| Formula | Symmetry | System | Functional | Volume [Å^3/atom] | experiment |
|---|---|---|---|---|---|
| TiMoRu2Si2 | Pmc2_1 | - | DFT-PBE | 14.4 | - |
| CdO | Fm-3m | at 3 GPa | DFT-PBE | 13.4 | CdO (Fm-3m) at ambient pressure: volume 12.94 Å³/atom (diffraction) |
| ordered Si0.25Ge0.75 | P3m1 | - | DFT (r2SCAN) | 22.0 | - |
| YScGa4Al2N8 | I-4m2 | - | DFT-PBE | 12.6 | - |
| Ta3VSe10 | Cm | (001) plane strained biaxially by -1% | DFT-PBE | 29.8 | - |
| Cr6CdGe | Pm-3 | (001) plane strained biaxially by -1.6% | DFT-PBEsol | 12.1 | - |
| HfTi2Mo3N6 | P3m1 | +0.8% biaxial strain in the (0001) plane | PET-OMAD-S (machine-learned potential) | 10.1 | - |
| Sn2ZrS6 | P-3m1 | - | MACE-MPA-0+D3(BJ) (machine-learned potential) | 21.9 | - |